First-principles data

crystal & space group & system & theory & result & expt. \\
\hline
cubic NbKO3 & - & - & r²SCAN & atomic volume 13 A^3/atom & NbKO3 (P4mm): volume 12.98 Å³/atom (diffraction) \\
Ru & R-3m & - & GFN1-xTB (tight binding) & atomic volume 14 A^3/atom & Ru (P63/mmc): volume 13.55 Å³/atom (diffraction) \\
Ga3AlP2As2 & Fmm2 & +0.5% biaxial strain in the (100) plane & GGA-PBEsol & strain energy 0.426 meV per atom; half-trace of the in-plane stress tensor (compression negative) 0.823 GPa & - \\
Rb2NaZnF6 & Fm-3m & - & GGA-PBEsol & bulk modulus B_0 43 GPa & - \\